Calculated properties

crystal; symmetry; case; theory; remark; result; measured
SnPtS₄; P-4m2, no. 115; uniaxial strain ∥ [001]: +2%; r²SCAN; -; "ΔE vs. the undeformed cell 1.566 meV atom⁻¹; uniaxial stress σ (positive in tension) 1.196 GPa"; -
C₄H₁₀N₂O₂; Pnma, no. 62; -; SevenNet-l3i5+D3(BJ) (machine-learned potential); -; atomic volume 9.6 Å³/atom; volume = 10.03 Å³/atom (293 K, diffraction)
Zr₃Fe₈Zn; R3m, no. 160; spin polarization neglected; OFR2; -; electronic DOS in a window of about ±0.4 eV centered on the Fermi energy 1.622 states/eV per atom; -
MnAl₂; P4/mmm, no. 123; -; SCAN; -; calculated energy gap 0.00 eV; -
Na₂O; P4₂/mnm, no. 136; -; WC; -; conduction-band effective mass 0.28 mₑ; -
LaCoO₃; Imma, no. 74; 6 GPa; GGA-PBEsol; -; "electronic DOS in a window of about ±0.2 eV centered on the Fermi energy 0.725 states/eV per atom; spin polarisation of the electronic states near the Fermi level -57.65 %; largest atomic spin magnetic moment 0.881 Bohr magnetons"; -
Sc₅Co₄Sb; P4/mmm, no. 123; -; HSE; doubtful: it relaxed to a cell whose proportions differ from the given one's by over 8%; "electronic DOS in a window of about ±0.2 eV centered on the Fermi energy 0.309 states/eV per atom; spin polarisation of the electronic states near the Fermi level 15.19 %; largest atomic spin magnetic moment 1.748 Bohr magnetons"; -
NpIr₂Si₂; P4/nmm, no. 129; uniaxial strain ∥ [001]: +1.5%; HSE; not the ground state; net magnetic moment μ 0.79 μB/atom; -
Mg₃SnSi₂O₈; C2/m, no. 12; -2% equibiaxial strain in (100); r²SCAN; -; conduction-band effective mass 1.92 mₑ; -
C₇H₄Cl₂O; P2₁, no. 4; -; rVV10; -; calculated energy gap 2.47 eV; -
Rb₂CdGeSe₄; I-4, no. 82; [100]–[001] shear strain: +3%; TASK; -; calculated direct gap Eg,dir 2.810 eV; -
Ga4N2PSb; Amm2; -; LAK; -; calculated energy gap 0.00 eV; -
La₃CuTiSe₇; P6₃, no. 173; -; GGA-PBEsol; doubtful; orientationally averaged effective hole mass (harmonic average) 1.573 mₑ; -
Ti₁₀TaNb; C2/m, no. 12; +2.4% equibiaxial strain in (001); HSE12s; -; electronic DOS in a window of about ±0.4 eV centered on the Fermi energy 1.127 states/eV per atom; -
Ba3SnTe4; Pmm2; -; GAM; -; atomic volume 45.0 Å³/atom; -
MnIn₂SnO₆; R3, no. 146; (10-10) plane strained biaxially by +3%, remaining dimensions unchanged; r2SCAN-L; -; "electronic DOS in a window of about ±0.2 eV centered on the Fermi energy 0.218 states/eV per atom; spin polarisation of the electronic states near the Fermi level 97.06 %; largest atomic spin magnetic moment 4.525 Bohr magnetons"; -
Cu3Au-type VPt₃; -; (001) plane strained biaxially by +3%, remaining dimensions unchanged; LDA (VWN); -; calculated energy gap 0.00 eV; -
Sr₂Zn₃Ga₄Si; P-4m2, no. 115; -; GGA-PBEsol; -; ΔEf -0.35 eV/atom; -
Pt₂Ag₃; I4/mmm, no. 139; -; mBEEF; -; electronic DOS in a window of about ±0.2 eV centered on the Fermi energy 0.446 states/eV per atom; -
AgCuBi; I4/mmm, no. 139; uniaxial strain ∥ [100]: +2.4%; LDA; -; "electronic DOS in a window of about ±0.2 eV centered on the Fermi energy 0.439 states/eV per atom; ΔE vs. the undeformed cell 2.417 meV atom⁻¹; uniaxial stress σ (positive in tension) 1.797 GPa"; -
Ba₂Sr₂Se₃Te; I4/mmm, no. 139; 6 GPa; HSE; -; conduction-band effective mass 0.35 mₑ; -
Cs₂AgAuS₂; P-6m2, no. 187; -; GGA-PBEsol; -; "calculated density 6.242 g/cm3; average nearest-neighbor distance ⟨dNN⟩ 2.861 Å; cell length a 4.308 Å; c 10.51 Å; average distance from the S site to its 3 nearest neighbors 2.487 Å"; -
SrCoInO₆; P-31c, no. 163; -; r2SCAN-L; -; net magnetic moment μ 0.44 μB/atom; -
SrMgSb; I4/mmm, no. 139; -; PET-MAD-S 1.6 (machine-learned potential); -; "second-order elastic constant C44 23.92 GPa; VRH Poisson's ratio 0.220; speed of sound (longitudinal, polycrystalline) 4.057 km s⁻¹; vt (polycrystal) 2.432 km s⁻¹; Debye temperature ΘD from the average sound velocity 259.3 K"; -